VPtNi in Imm2 / PW91 / computed VBM–CBM gap: 0.00 eV
monoclinic In2GaAsP2 in Cc, No. 9 / r²SCAN0 / computed VBM–CBM gap: 2.23 eV
AgCuIn2S4 in I-4, (100) surface, 14.0 Å film / PBEsol / computed VBM–CBM gap: 0.83 eV
cubic HfOS in P213, No. 198, (001) facet, 8.4 Å thin film / PBE0@PBE / computed VBM–CBM gap: 4.04 eV
trigonal InGaAlP3 in P3m1, No. 156 / HSE06@PBE / computed VBM–CBM gap: 1.78 eV
trigonal ScGaAlN3 in P3m1, No. 156, (11-20) facet, 4.6 Å thin film / PBE / computed VBM–CBM gap: 0.45 eV
monoclinic Cd2ZnS3 in C2, No. 5 / PBEsol / computed VBM–CBM gap: 1.25 eV
Ta in Im-3m, (110) surface, 14.1 Å film / PBEsol / computed VBM–CBM gap: 0.00 eV; vs experimental value: bulk Ta (Im-3m): band gap = 0 eV (a metal, no gap)
orthorhombic HfSiO4 in Cmmm, No. 65, (010) facet, 16.4 Å thin film / HSE06@PBE / computed VBM–CBM gap: 3.41 eV; vs experimental value: bulk HfSiO4 (amorphous): band gap = 6.0 eV
rhombohedral ordered Si0.5Ge0.5 in R-3m, No. 166, (10-10) facet, H-passivated thin film, t = 5.7 Å / PBE / computed VBM–CBM gap: 1.59 eV; vs experimental value: Si0.5Ge0.5 (alloy, amorphous): optical gap = 1.45 eV (film, hydrogenated a-Si,Ge:H, about 50 at.% Ge, glow discharge, Tauc plot)
L12 Pt3Al, (111) facet, 8.9 Å thin film / PBE / computed VBM–CBM gap: 0.00 eV
Pd2GeSi in P21, (100) surface, 9.9 Å film / RPBE / computed VBM–CBM gap: 0.00 eV
hexagonal AlB5N6 in P-62m, No. 189 / GFN1-xTB (tight binding) / computed VBM–CBM gap: 2.21 eV
CrB4 in Immm, (110) surface, 7.3 Å film / LDA / computed VBM–CBM gap: 0.00 eV
KAlMo2O8 in P-3m1, (10-10) surface, 4.9 Å film / HSE06@PBE / computed VBM–CBM gap: 1.96 eV
orthorhombic PdNiAg2 in Pmmm, No. 47, (110) facet, 9.1 Å thin film / PBE / computed VBM–CBM gap: 0.00 eV
rhombohedral SnGeSeTe in R3m, No. 160, (11-20) facet, 8.4 Å thin film / HSE06@PBE / computed VBM–CBM gap: 0.97 eV
rhombohedral Ag2In in R-3m, No. 166, (11-20) facet, 4.7 Å thin film / PBE / computed VBM–CBM gap: 0.00 eV
trigonal In5GaN6 in P31m, No. 157, (10-10) facet, 10.4 Å thin film / optB88-vdW / computed VBM–CBM gap: 0.38 eV
orthorhombic Zr2Ti2NbN5 in Immm, No. 71, (010) facet, 6.6 Å thin film / PBE / computed VBM–CBM gap: 0.00 eV
rock-salt NaCl in Fm-3m / HSE06 / computed VBM–CBM gap: 6.56 eV; vs experimental value: band gap = 8.8 eV (cubic)
Ga3AlP3Sb in Pmm2 / r2SCAN / computed VBM–CBM gap: 1.03 eV
RuIrSi2, (110) film, about 15 Å thick, with Pd for the outermost Ru / PBEsol / computed VBM–CBM gap: 0.00 eV
Rb2ZnNiCl6 in P-3m1 / PBEsol / computed VBM–CBM gap: 1.18 eV